Computed values

Task: estimate the PBEsol+D3 result for KTlCdSnSe4 [I222].
Answer: cell volume per atom 26.7 Å³ per atom

Q: What does rev-vdW-DF2 give for CTe2 (carbon ditelluride) [Pbcn]?
A: The cell volume per atom is 33.5 Å³ per atom.

Task: estimate the r²SCAN result for Ru4Cu [Immm].
Answer: cell volume per atom 13.3 Å³ per atom

Task: estimate the r²SCAN result for In3S4 [Fd-3m] ((001)-plane biaxial strain: +1%).
Answer: cell volume per atom 24.2 Å³ per atom
Experiment gives unstrained In3S4 (Fd-3m) a volume of 22.02 Å³/atom (diffraction).

Q: What does CHGNet 0.3.0 (machine-learned potential) give for La2CrAlO6 [P4/mmm] (remark: not the ground state)?
A: The cell volume per atom is 11.6 Å³ per atom.

Task: estimate the HISS result for WRu [Pm-3m].
Answer: cell volume per atom 14.9 Å³ per atom

Q: What does GGA-PBEsol give for monoclinic Nb12WO33 ((100)-plane biaxial strain: -0.5%)?
A: The cell volume per atom is 13.7 Å³ per atom.

Task: estimate the LDA result for PbGe4Se3Te2 [I4mm].
Answer: cell volume per atom 24.8 Å³ per atom

Task: estimate the GGA-PBEsol result for Nb3VCr2Co2 [Cmmm].
Answer: cell volume per atom 13.4 Å³ per atom

Task: estimate the HSE result for GdYIn2Al4 [P4/mmm].
Answer: cell volume per atom 21.1 Å³ per atom

Q: What does MACE-MPA-0 (machine-learned potential) give for TiW2 [Fd-3m]?
A: The cell volume per atom is 17.5 Å³ per atom.

Task: estimate the r²SCAN result for Nb7Ge [I4/mmm].
Answer: cell volume per atom 17.7 Å³ per atom

Q: What does r²SCAN give for Cr2Fe5Pd3 [P2/m] (remark: doubtful)?
A: The cell volume per atom is 13.4 Å³ per atom.

Q: What does GGA-PBEsol give for CaCePd2As2 [Pmma]?
A: The cell volume per atom is 20.3 Å³ per atom.

Q: What does LDA give for Cd6Co [R-3]?
A: The cell volume per atom is 17.8 Å³ per atom.

Task: estimate the rVV10 result for carbon dioxide-I (remark: doubtful: two programs disagree under rVV10).
Answer: cell volume per atom 13.9 Å³ per atom
When it is measured, the volume is 14.82 Å³/atom (150 K, diffraction).

Task: estimate the r²SCAN result for Ta3CP [Cmcm].
Answer: cell volume per atom 13.9 Å³ per atom

Q: What does r²SCAN give for SrAu2S2 [P-3m1]?
A: The cell volume per atom is 22.9 Å³ per atom.

Q: What does r2SCAN+D3(BJ)-ATM+SOC give for V2GaC [P63/mmc]?
A: The cell volume per atom is 11.7 Å³ per atom.

Q: What does HSE12 give for Ta2Cr [I4/mmm]?
A: The cell volume per atom is 15.8 Å³ per atom.

Q: What does MACE-MPA-0 (machine-learned potential) give for TaMo8 [I4/mmm] (external pressure of 6 GPa)?
A: The cell volume per atom is 15.7 Å³ per atom.

Q: What does SevenNet-l3i5 (machine-learned potential) give for Ru2Al3 [I4/mmm] (uniaxial [100] strain of -0.75%)?
A: The cell volume per atom is 13.8 Å³ per atom.

Q: What does SevenNet-0 (machine-learned potential) give for KCaNb2O6 [Cmmm]?
A: The cell volume per atom is 13.2 Å³ per atom.

Q: What does PET-OMat-S (machine-learned potential) give for KInP2S7 [C2] (external pressure of 0.5 GPa)?
A: The cell volume per atom is 25.9 Å³ per atom.
Measurements on KInP2S7 (C2) at ambient pressure find a volume of 24.74 Å³/atom (diffraction).

Q: What does GGA-PBEsol give for CrTiNbN3 [P3m1] ((10-10)-plane biaxial strain: +1.5%)?
A: The cell volume per atom is 9.6 Å³ per atom.

Task: estimate the GGA-PBEsol result for Mo8Co [I4/mmm].
Answer: cell volume per atom 14.9 Å³ per atom

Task: estimate the GGA-PBEsol result for Li7Cu [Fm-3m].
Answer: cell volume per atom 16.8 Å³ per atom

Q: What does GGA-PBEsol give for ordered Zn2S0.5Se0.5Po [I-42m] (uniaxial [110] strain of +1%)?
A: The cell volume per atom is 25.6 Å³ per atom.

Task: estimate the HSE result for ScPd6Pb2 [P-62m].
Answer: cell volume per atom 17.6 Å³ per atom

Task: estimate the PET-MAD-S 1.6 (machine-learned potential) result for simple hexagonal germanium.
Answer: cell volume per atom 18.6 Å³ per atom
When Ge (Fd-3m) is measured, the volume is 22.63 Å³/atom (diffraction).

Q: What does GGA-PBEsol give for NiAs-type barium oxide [P6_3/mmc] ((10-10)-plane biaxial strain: -1%)?
A: The cell volume per atom is 20.0 Å³ per atom.

Q: What does SevenNet-0 (machine-learned potential) give for TiRhCoGa [F-43m] (remark: not the ground state)?
A: The cell volume per atom is 13.7 Å³ per atom.